Calculated properties

Al3GaSnSb2Te (Cm); PET-OMAD-S (machine-learned potential); vt (polycrystal): 2.372 km/s; Debye temperature from elastic constants: 254.5 K
CMoNTa (Pmn2_1); PBEsol+DMFT; calculated E_gap: 0.0 eV
GeHf2O8Pb (Cmmm); HSE06; calculated E_gap: 2.5 eV
SrYSi4 (strontium yttrium silicide) (I-4m2), same cell size and shape as SrYAl4; PBEsol; electronic DOS in a window of about ±0.2 eV centered on the Fermi energy: 0.392 states/eV per atom
Li4BaSb2 (lithium barium antimonide) (R-3m); SevenNet-0+D3(BJ) (machine-learned potential); bulk modulus B: 34 GPa
GeLi2PbS3Se (Cm); MS0; hole effective mass mh* harmonically averaged over directions: 0.467 m0; E_mix (ref. Li2PbGeSe4 and Li2PbGeS4, both I-42m): 0.714 meV/atom
ScTiCuGa (P4mm); LDA; E_f: -0.4 eV/atom
Co-Au-In compound CoAuIn3 (P3m1), P = 9 GPa; optB86b-vdW; V/N: 18 A^3/atom
Nb2Ru2CN (Pm); PBEsol; polycrystalline longitudinal sound velocity: 6.127 km/s; vt (polycrystal): 3.079 km/s; Debye temperature from elastic constants: 447.3 K
Al4PAs2Sb (I-42m); PBEsol; elastic tensor component C13: 53.37 GPa; elastic tensor component C33: 103.2 GPa; elastic tensor component C44: 48.98 GPa; νH: 0.273; Vickers hardness predicted by an empirical model: 5.677 GPa; polycrystalline longitudinal sound velocity: 5.782 km/s
V2CGa (P63/mmc); SevenNet-l3i5 (machine-learned potential); V/N: 12 A^3/atom
ordered AlP0.75Sb0.25 (I-42m); r2SCAN; E_f: -0.6 eV/atom
SrCoGa (P4/nmm); r2SCAN (remark: doubtful); intrinsic resistivity at 300 K: 49 uOhm cm
CdMg2S2Se4Zn3 (P1), -3% isotropic strain within the (100) plane; HSE06 (remark: without LO-TO splitting); ω_max(Γ): 369 cm⁻¹
AlGaPSb (Pmm2); PBEsol; lowest zone-center optical phonon frequency (negative if imaginary): 72.25 cm⁻¹; mean phonon thermal conductivity κph at a temperature of 300 K: 24.37 W/(m·K); lattice thermal conductivity (κxx + κyy + κzz)/3 at 300 K with one isotope per element: 24.98 W/(m·K)
Mg2AgZn3 (R-3m); PET-OMat-S (machine-learned potential); elastic tensor component C44: 34.76 GPa; νH: 0.278; polycrystalline longitudinal sound velocity: 4.513 km/s; vt (polycrystal): 2.501 km/s; Debye temperature from elastic constants: 320.7 K
B2Hf3S2Zr (P3m1); HSE06; electronic DOS in a window of about ±0.2 eV centered on the Fermi energy: 0.310 states/eV per atom
AuCuAl2Se4 (gold copper aluminum selenide) (I-4), +2.25% shear, axes [100] and [001]; r2SCAN; strain energy: 0.428 meV/atom; σ_shear: 0.244 GPa
Sc2AuCuGe2 (scandium gold copper germanide) (P3m1); PBEsol (remark: doubtful); intraband plasma energy for polarisation parallel to the c axis: 1.055 eV; ρ0λ along c: 130.1 10⁻¹⁶ Ω m²
Rb2NaIrCl6 (rubidium sodium iridium chloride) (I4/m); LDA; V/N: 24 A^3/atom
ordered GdAs0.2Sb0.8 (I4/mmm); MACE-MPA-0 (machine-learned potential); bulk modulus B: 58 GPa
Sr-Rh-Zn compound SrRh3Zn2 (P6/mmm); SevenNet-0 (machine-learned potential); bulk modulus B: 115 GPa
Co-Pd-Ni compound CoPdNi4 (P3m1); r2SCAN+rVV10 (remark: doubtful: it includes the strain energy of another functional's geometry); E_f: 0.1 eV/atom
PtSn3S8 (platinum tin sulfide) (R-3m); HSE06; calculated lowest direct band-gap energy E_dir: 1.993 eV
c-Zr3N4 (I-43d), -1% biaxial strain in the (001) plane; PBEsol; lowest zone-center optical phonon frequency (negative if imaginary): 145.8 cm⁻¹
AlNbO4 (I-4m2); PET-OMat-S (machine-learned potential); V/N: 12 A^3/atom
Ti2N (R-3m); HISS; lowest zone-center optical phonon frequency (negative if imaginary): 232.2 cm⁻¹
CCsFO3Pb (P-6m2); PBEsol; V/N: 18 A^3/atom [experiment: volume = 18.35 Å³/atom (293 K, diffraction)]
LiSr2AgO4 (lithium strontium silver oxide) (P4/mmm), under uniaxial strain of -3% in the [001] direction; PBEsol; V/N: 13 A^3/atom
KC (potassium carbide) (P-62m); LDA; V/N: 21 A^3/atom [experiment: KC (C2/m): volume = 32.07 Å³/atom (diffraction)]
Ta2NbB6 (P6/mmm); HSE06 (remark: doubtful: it includes the strain energy of another functional's geometry); E_f: -0.8 eV/atom
TiNi2Si (titanium nickel silicide) (Fm-3m); HSE06; electronic DOS in a window of about ±0.2 eV centered on the Fermi energy: 0.359 states/eV per atom; avg. Fermi velocity vF: 4.467 10⁵ m/s; G_VRH: 50.26 GPa; E_Hill: 139.6 GPa; elastic tensor component C11: 233.1 GPa; elastic tensor component C12: 196.0 GPa